First-principles data

## 1T-TiTe₂
r2SCAN+D3(BJ) results
mean atomic volume: 27.0 Å³ per atom
experimental value: volume 26.76 Å³/atom (diffraction)